* MgSc2C2 (P-6m2), -0.5% biaxial strain in the (0001) plane: PBE average volume per atom 15.6 A^3/atom
* B3P2As (Cm, no. 8): PBEsol average volume per atom 12.2 A^3/atom
* alpha-caesium chloride: PBEsol+D3(BJ) theoretical band gap 5.12 eV; vs measured: band gap = 8.3 eV
* NaNdO2 (I41/amd), on the lattice of NaGdO2: HSEsol magnetic moment 0.75 Bohr magnetons per atom
* Cu2NiCo (R-3m, no. 166): MACE-MPA-0 (machine-learned potential) bulk modulus B 165 GPa
* InB7N8 (Cmm2, no. 35), at a pressure of 8 GPa: rev-vdW-DF2 (remark: doubtful) hole effective mass (harmonic mean over directions) 0.717 m₀
* ordered In0.5Ga0.5N (R3m, no. 160), uniaxial strain ∥ [0001]: +0.5%: HSE06@PBE theoretical band gap 1.16 eV; vs measured: In0.5Ga0.5N (alloy, wurtzite, P63mc): band gap = 1.75 eV (film, 295 K, optical absorption)
* 24R-SiC (R3m), +0.75% uniaxial strain along [0001]: Tersoff (force field) strain energy Es 0.866 meV atom⁻¹, stress along the uniaxial loading direction (positive for tension) 3.756 GPa
* Al2BiLaO6 (P4/mmm, no. 123): PBE heat of formation -2.63 eV atom⁻¹
* vacancy-ordered double perovskite cesium hexaiodohafnate: r²SCAN (remark: without LO-TO splitting) highest phonon wavenumber at q = 0 (without LO–TO splitting) 150 1/cm
* NbRb3O8 (I-42m, no. 121): PBE me* 2.22 m₀
* TiWO4 (P-42_1m, no. 113): PBEsol heat of formation -2.52 eV atom⁻¹
* ordered Sn0.5Ge0.5S1.75Se0.25 (P3m1, no. 156), at a pressure of 2 GPa: PBE+D3(BJ) average volume per atom 20.1 A^3/atom
* ordered AlTe0.5S0.5 (Fmmm, no. 69): LDA DOS near EF (about ±0.2 eV) 0.107 states/eV per atom
* SnK2BrClI4 (I4mm, no. 107): PBEsol (remark: doubtful: the gap is so narrow that the bands may be inverted) hole effective mass (harmonic mean over directions) 0.756 m₀
* GeSn5N8 (Pm): HSE06@PBE theoretical band gap 1.43 eV
* SbB3N4 (Imm2): rVV10 ρ 3.170 g cm⁻³, average nearest-neighbour interatomic distance 1.489 Å, a-axis lattice constant 2.645 Å, lattice parameter b 13.36 Å, c-axis lattice parameter 6.235 Å, ⟨d⟩ from the Sb site to its 3 NNs 2.272 Å
* B2 NiAl (Pm-3m): PBE DOS near EF (about ±0.2 eV) 0.418 states/eV per atom, Fermi velocity averaged over the Fermi surface 7.288 10⁵ m/s
* Fe4ScGd (F-43m, no. 216): PBEsol (remark: not the ground state) average volume per atom 14.2 A^3/atom
* ordered Si3.5Ge0.5C3 (R3m, no. 160): rSCAN (remark: doubtful: it includes the strain energy of another functional's geometry) heat of formation -0.13 eV atom⁻¹
* Ti2CN (P4/mmm, no. 123), lattice parameters set to Zr2CN values: PBE stiffness matrix element C13 52.95 GPa, stiffness matrix element C33 122.2 GPa, stiffness matrix element C44 138.8 GPa, orientationally averaged unscreened plasma frequency 4.683 eV, ab-plane unscreened plasma frequency 4.578 eV, free-carrier plasma energy in the c direction 4.888 eV
* CdI2-type iron diiodide: LDA DOS near EF (about ±0.4 eV) 1.293 states/eV per atom, maximum site-projected spin moment 3.245 μB; vs measured: ordered moment = 3.7 μB (for Fe)
* Ta2V2TiC5 (I4/mmm): LAK theoretical band gap 0.00 eV
* CdSnO2 (P2_1/m, no. 11): PBEsol0 theoretical band gap 1.80 eV